Q: What does r²SCAN+D4 give for Fe2P-type Pd₂Ge?
A: The E_form is -0.54 eV per atom.

Experimentally, ReSi (P213) has a formation enthalpy of -52.7 kJ/mol, or -0.273 eV/atom (cubic, 298 K, uncertainty 20.9 kJ/mol).
Q: What does r²SCAN+D4 give for cubic ReSi [No. 198]?
A: The E_form is -0.32 eV per atom.

As measured, CaSi2O5 (P-1) has a formation enthalpy of -2483 kJ/mol, or -3.217 eV per atom (by high-temperature oxide melt calorimetry).
Q: What does revTPSS give for titanite-type CaSi₂O₅ [No. 15]?
A: The E_form is -2.94 eV per atom.

Task: estimate the revPBE+D3 result for tetragonal BaMn₂As₂ [No. 139].
Answer: E_form -0.67 eV per atom

Measurements on ZrS3 (P21/m) find a formation enthalpy of -619.8 kJ/mol (powder, assessed value from Chemical Thermodynamics of Zirconium).
Q: What does HSE06+D3 give for monoclinic ZrS₃ [No. 11]?
A: The E_form is -1.44 eV per atom.

Task: estimate the vdW-DF3-opt2 result for GdVO4 [I41/amd].
Answer: E_form -3.20 eV per atom

Task: estimate the HSEsol result for tetragonal EuIrGe₃ [No. 107].
Answer: E_form -0.66 eV per atom

When CdSnP2 (I-42d) is measured, the formation enthalpy is -89.8 kJ/mol.
Q: What does rVV10 give for chalcopyrite CdSnP₂ [No. 122]?
A: The E_form is -0.11 eV per atom.

Q: What does BLYP give for cubic Tl₃VS₄ [No. 217]?
A: The E_form is -0.74 eV per atom.

When TeCl4 (C2/c) is measured, the formation enthalpy is -77.2 kcal/mol (298 K).
Q: What does BEEF-vdW give for TeCl4 [C2/c]?
A: The E_form is -0.76 eV per atom.

Task: estimate the LAK result for orthorhombic LuSi [No. 63].
Answer: E_form -0.75 eV per atom

Task: estimate the HSE06+D3 result for ThSi2-type BaGe₂ [No. 141].
Answer: E_form -0.60 eV per atom

Task: estimate the r²SCAN+D4 result for orthorhombic LaNiC₂ [No. 38].
Answer: E_form -0.35 eV per atom

Q: What does PBE give for C1b MnPtSn?
A: The E_form is -0.31 eV per atom.

Experiment gives TlCl (Pm-3m) a formation enthalpy of -48.6 kcal/mol (298 K).
Q: What does PET-OMATPES (a learned potential that was trained on r²SCAN), at its own relaxed structure and not DFT's give for TlCl [Pm-3m]?
A: The E_form is -1.17 eV per atom.

Experimentally, CaTiO3 (Pnma) has a formation enthalpy of -1660.6 kJ/mol, or -3.4422 eV/atom (298 K).
Q: What does BLYP give for cubic CaTiO₃?
A: The E_form is -3.21 eV per atom.